1. CrMoO6 (P21/m), -1.5% biaxial strain in the (001) plane: rev-vdW-DF2 hole mass (harmonic mean over directions) 1.779 m_e, energy relative to the unstrained cell 2.344 meV/atom, mean in-plane stress, positive in tension -1.918 GPa
2. YAu2Tl (Fm-3m), at 1 gigapascals: revTPSS density of states within about 0.2 eV of the Fermi level 0.426 states/eV per atom, mean Fermi velocity 8.668 10⁵ m/s
3. ZnSnAl4O8 (C2/m): HSE06@PBE calculated smallest direct gap 2.341 eV
4. Ge2Bi2STe4 (Cm): PBEsol (remark: doubtful: it includes the strain energy of another functional's geometry) energy of formation -0.09 eV/atom
5. Au3CdNiSe4 (P-43m), at the lattice parameters of Ag3CdNiSe4: PBE density of states within about 0.2 eV of the Fermi level 0.715 states/eV per atom, spin polarisation near the Fermi level -0.17 %, largest spin moment on one atom 0.518 μB
6. Ga5BN4As2 (P3m1): r2SCAN volume 13.5 Å³/atom
7. Pt (Fm-3m), +1.2% biaxial strain in the (111) plane: LAK volume 16.1 Å³/atom; vs lab value: unstrained Pt (Fm-3m): volume = 15.09 Å³/atom (diffraction)
8. SnGeSi8 (R3m), under biaxial strain of +0.75% in the (0001) plane: HSE06 (remark: doubtful: the step to a band edge, which was taken from another method's bands, may not hold here) calculated band gap 0.66 eV
9. TiNbCSi (R3m), at 2.5 gigapascals: PBE volume 13.5 Å³/atom
10. In2GaN2As (P3m1), -1% uniaxial strain along [0001]: PBE+D3 volume 18.1 Å³/atom
11. SnGeS2 (R-3m): r2SCAN volume 21.9 Å³/atom
12. Li2HfWO6 (R3), +2.4% axial strain in the [0001] direction: PBE calculated smallest direct gap 3.067 eV
13. HfSnSi2O8 (I-4m2): PBEsol hole mass (harmonic mean over directions) 2.275 m_e
14. NiSc (Pm-3m), at the lattice parameters of NiTi: LDA density of states within about 0.2 eV of the Fermi level 0.568 states/eV per atom, mean Fermi velocity 6.571 10⁵ m/s, largest spin moment on one atom 0.000 μB
15. Ti3Hf2C2N3 (R3m), +2.4% equibiaxial strain in (0001), other strain components zero: PET-OMat-S (machine-learned potential) energy relative to the unstrained cell 22.46 meV/atom, mean in-plane stress, positive in tension 13.22 GPa
16. Be2Zn2S3Se (P3m1): PET-OMat-S (machine-learned potential) elastic constant C44 33.27 GPa, Poisson's ratio (Hill average) 0.277, longitudinal speed of sound in a polycrystal 5.799 km/s, transverse speed of sound in a polycrystal 3.221 km/s, elastic Debye temperature 406.7 K
17. InYAl2N4 (P-42m), +1% biaxial strain in the (110) plane: PET-OMAD-S (machine-learned potential) volume 13.5 Å³/atom
18. Sb2S3 (R-3m), -0.5% biaxial strain in the (0001) plane: rVV10 energy relative to the unstrained cell 0.401 meV/atom, mean in-plane stress, positive in tension -0.515 GPa
19. SrCaRu2O6 (P4/mmm), at 12 GPa: PBE (remark: doubtful) density of states within about 0.2 eV of the Fermi level 0.461 states/eV per atom, largest spin moment on one atom 1.124 μB
20. BaSrIrO4 (I4mm): PBEsol volume 14.2 Å³/atom
21. PbSrTi2O6 (P4mm), -3% axial strain in the [110] direction: PET-OMat-S (machine-learned potential) (remark: doubtful: it relaxed to a cell whose proportions differ from the given one's by over 8%) energy relative to the unstrained cell 4.212 meV/atom, uniaxial stress, positive in tension -2.287 GPa
22. Ca2Mg2OF6 (Pmmn): PW91 (remark: doubtful) hole mass (harmonic mean over directions) 9.043 m_e
23. Si8C3Ge5 (Cm): PBEsol density of states within about 0.4 eV of the Fermi level 0.161 states/eV per atom
24. BaIn4Sn3 (P4/mmm): PBE density of states within about 0.2 eV of the Fermi level 0.565 states/eV per atom